Simulation summary

We ran PBE on chromium iron nitride (CrFe5N2) (space group C2) and found that its formation energy is -0.1 eV/atom.
When barium cobalt platinum oxide (Ba2CoPtO6) (space group P-3m1) is calculated with r²SCAN+U, the maximum on-site magnetic moment is 1.06 μB, the μ_0M is 0.00 T and the magnetic energy difference ΔE = E_other − E_FM (lowest-energy other order) is -10 meV per magnetic atom.
We ran r2SCAN on NiPt(CN)4 (space group Cmmm) and found that its atomic volume is 17 Å3/atom.
When Dy4Ir7Sn6 intermetallic (space group R-3m) is calculated with r2SCAN, the compression modulus is 134 GPa.
When sodium calcium phosphide (NaCa2P) (space group P63/mmc) is calculated with r²SCAN+rVV10, the net magnetic moment μ is 0.0 μ_B/atom.
We ran r2SCAN on NaRhF6 (space group I-4m2) and found that its net magnetic moment μ is 0.0 μ_B/atom.
We ran HSE06 on AgSO4 (space group C2/c) and found that its computed bandgap is 2.2 eV.
We ran r²SCAN with spin-orbit coupling on IrPSe (space group Pca21) and found that its E_g (r2SCAN+SOC) is 1.48 eV.
When Al2VS4 (space group P3m1) is calculated with r2SCAN, the net magnetic moment μ is 0.0 μ_B/atom.
When calcium iridium boride (Ca2Ir9B6) (space group R-3m) is calculated with r2SCAN, the crystallographic density D_x is 13.25 g/cm3, the cohesion energy is 6.72 eV/atom and the total DOS at the Fermi energy is 0.28 per eV per atom.
We ran r²SCAN+U on strontium calcium manganese oxide (Sr3CaMnO5) (space group C2/m) (remark: the magnetic order is undecided) and found that its net magnetic moment μ is 0.0 μ_B/atom.
When lithium barium tantalum oxide (LiBaTaO4) (space group P4/nmm) is calculated with r2SCAN, the computed E_g^dir is 2.91 eV.
We ran PBE on nickel aluminum silicide (Ni5Al3Si2) (space group P4/mmm) and found that its shear modulus G is 62.8 GPa and its Young modulus is 168 GPa.
We ran r²SCAN+U on OsVF8 (space group P-1) (remark: the magnetic order is undecided) and found that its maximum on-site magnetic moment is 0.92 μB, its μ_0M is 0.00 T and its magnetic energy difference ΔE = E_other − E_FM (lowest-energy other order) is -7 meV per magnetic atom.
We ran r²SCAN+rVV10 on PbC6Cl2 (space group R-3m) and found that its compression modulus is 68 GPa.
When crednerite CuMnO2 is calculated with r²SCAN+U, the computed E_g^dir is 1.12 eV.
When Cs2SnI2Cl2 (space group Fmm2) is calculated with r2SCAN, the net magnetic moment μ is 0.0 μ_B/atom.
We ran PBE on zinc-blende LiI (space group F-43m) and found that its atomic volume is 33 Å3/atom. As measured, LiI (Fm-3m) has a volume of 27.00 Å³/atom (diffraction).
When KTaN2 (space group Pna21) is calculated with r²SCAN+rVV10, the shear modulus G is 31 GPa and the Young modulus is 79 GPa.
When BaCu2Te2 (space group I4/mmm) is calculated with r²SCAN+rVV10, the formation energy is -0.8 eV/atom.
We ran r²SCAN+rVV10 on sodium nickel selenide (Na2Ni3Se4) (space group Fddd) and found that its formation energy is -0.6 eV/atom.
When LiMn2HS2 (space group I-4m2) is calculated with r2SCAN, the atomic volume is 16 Å3/atom.
We ran r2SCAN on scandium vanadium boride (ScV2B6) (space group P6/mmm) and found that its net magnetic moment μ is 0.0 μ_B/atom.
When RuBr2F2 (space group Cmmm) is calculated with r²SCAN+rVV10, the atomic volume is 19 Å3/atom.
When lead mercury chloride (Pb2HgCl6) (space group P-62m) is calculated with r²SCAN+rVV10, the energy above the convex hull of competing phases is 71 meV/atom.
We ran r2SCAN on lithium barium bromide (LiBaBr3) (space group Ama2) and found that its atomic volume is 30 Å3/atom.
We ran r²SCAN+rVV10 on Cs3Pt2Sc3S10 (space group Cm) and found that its crystallographic density D_x is 4.37 g/cm3 and its cohesion energy is 4.70 eV/atom.
When AgBiSe2 (space group P-3m1) is calculated with PBEsol, harmonic, the PBEsol frequency of the lowest zone-center optical mode (imaginary given as negative) is 49 cm^-1, the GGA-PBEsol frequency of the top Gamma-point phonon excluding the LO shift is 151 cm^-1, the lowest cell-doubling zone-boundary phonon frequency from PBEsol (imaginary frequencies given as negative) is 21 cm^-1, the PBEsol minimum phonon frequency ω_min (negative if imaginary, otherwise set to 0) is 0 cm^-1, the maximum lattice vibrational frequency at the PBEsol level is 170 cm^-1 and the mean vibrational frequency calculated with the PBEsol functional is 92 cm^-1.
We ran r2SCAN on ScMgAg intermetallic (space group I4mm) and found that its compression modulus is 64 GPa.
When UNi intermetallic (space group Fd-3m) is calculated with r2SCAN, the formation energy is -0.3 eV/atom.
When Cs7Rb(PF6)8 (space group R-3) is calculated with r²SCAN0, the computed bandgap is 11.5 eV.
We ran r²SCAN+rVV10 on Cr2OSe2 (space group I4/mmm) and found that its maximum on-site magnetic moment is 2.32 μB, its μ_0M is 0.00 T and its magnetic energy difference ΔE = E_other − E_FM (lowest-energy other order) is -264.6 meV per magnetic atom.